DFT results

[PBEsol+D3(BJ)] CdPbSe2 (No. 160): calculated minimum direct band gap = 1.536 eV
[B3PW91] ScGaY2As4 (No. 156), P = 3 GPa (remark: doubtful: the step to a band edge, which was taken from another method's bands, may not hold here): calculated minimum direct band gap = 0.821 eV
[GGA-PBEsol] B3Nb3N8 (No. 174): calculated minimum direct band gap = 1.475 eV
[HSE06@PBE] ordered Sn0.5Ge0.5S0.5Se0.5 (No. 6), biaxial ε∥ = +1%, (001) plane: calculated minimum direct band gap = 1.433 eV
[HSE03] CoIn2Na3O6 (No. 12): calculated minimum direct band gap = 4.018 eV
[GFN1-xTB (tight binding)] wurtzite Si0.5Ge0.5 (No. 186), biaxial ε∥ = +3.6%, (0001) plane: calculated minimum direct band gap = 0.248 eV
[HSE06@PBE] Sb4Se3Te3 (Pmn21), +1% biaxial strain in the (010) plane, other dimensions held: calculated minimum direct band gap = 0.793 eV
[PBE0@PBE] ordered InGa0.5Al0.5S3 (No. 8): calculated minimum direct band gap = 3.130 eV
[HSE] K2S (No. 225): calculated minimum direct band gap = 3.474 eV
[rev-vdW-DF2] ordered W0.5Mo0.5Se2 (No. 187), +2.4% biaxial strain in (0001), no Poisson relaxation: calculated minimum direct band gap = 1.050 eV; vs measured: unstrained W0.5Mo0.5Se2 (alloy, P63/mmc): smallest direct gap = 1.56 eV (optical absorption at room temperature)
[GLLB-SC] BAs (No. 216), lattice parameters set to BP values: calculated minimum direct band gap = 4.009 eV; vs measured: unstrained BAs (F-43m): smallest direct gap = 4.12 eV (298 K, ellipsometry)
[rev-vdW-DF2] PbSnSe2 (R3m): calculated minimum direct band gap = 1.151 eV
[PBE+D3] Sb2Se3 (No. 62), uniaxial ε_[010] = +3%, ε⊥ = 0: calculated minimum direct band gap = 0.694 eV; vs measured: unstrained Sb2Se3 (orthorhombic, Pnma): smallest direct gap = 1.17 eV (298 K)
[LDA] ScAgSTe (No. 1), lattice parameters set to AgInSTe values: calculated minimum direct band gap = 1.252 eV
[GGA-PBE] ordered In0.5Al1.5O3 (No. 148): calculated minimum direct band gap = 3.847 eV
[HSE] PbS (No. 186): calculated minimum direct band gap = 0.793 eV; vs measured: PbS (rocksalt, Fm-3m): smallest direct gap = 0.41 eV (300 K, direct)
[r²SCAN] Ti2Si3C5 (No. 160), lattice parameters set to Zr2Si3C5 values: calculated minimum direct band gap = 0.971 eV
[r²SCAN] Sc5InN6 (No. 164): calculated minimum direct band gap = 1.621 eV
[HSE06@PBE] ZnCd3S2Se2 (P3m1): calculated minimum direct band gap = 1.714 eV
[PBEsol0] ordered SrZr0.5Ti0.5O3 (No. 38): calculated minimum direct band gap = 5.537 eV
[PBE0@PBE] ordered Cs0.75Rb0.25F (No. 65), [100] axis strained uniaxially by +1.5%: calculated minimum direct band gap = 7.975 eV
[HSE06@PBE] Zn2GeSiN4 (Pc), +2% uniaxial strain along [001]: calculated minimum direct band gap = 4.082 eV
[GGA-PBE] In2GaAl3N6 (P3m1): calculated minimum direct band gap = 1.024 eV
[r²SCAN] ZnO (No. 216): calculated minimum direct band gap = 1.062 eV; vs measured: band gap = 3.27 eV (zinc blende)
[PBE+D3(BJ)] Ga4Se3S (P3m1): calculated minimum direct band gap = 0.973 eV
[r²SCAN] CuNaSe (No. 129): calculated minimum direct band gap = 0.556 eV
[HSE] TiSiO4 (No. 186), biaxial ε∥ = -0.5%, (0001) plane: calculated minimum direct band gap = 5.826 eV
[r²SCAN] ordered Sn0.25Si0.75O2 (No. 5): calculated minimum direct band gap = 4.109 eV
[r²SCAN] marcasite-type OsP2, [010] axis strained uniaxially by +0.8%: calculated minimum direct band gap = 1.212 eV
[GGA-PBEsol] ordered In0.5Ga1.5O3 (No. 146), biaxial ε∥ = -1%, (0001) plane: calculated minimum direct band gap = 2.329 eV; vs measured: In0.5Ga1.5O3 (alloy, monoclinic beta-Ga2O3 type (dominant), C2/m): band gap = 4.55 eV (film)
[TPSS] AlB3N4 (Imm2), at 8 GPa: calculated minimum direct band gap = 3.147 eV
[r2SCAN+rVV10] Hf2SnSiO8 (I-4m2), +1% biaxial strain in the (001) plane: calculated minimum direct band gap = 4.243 eV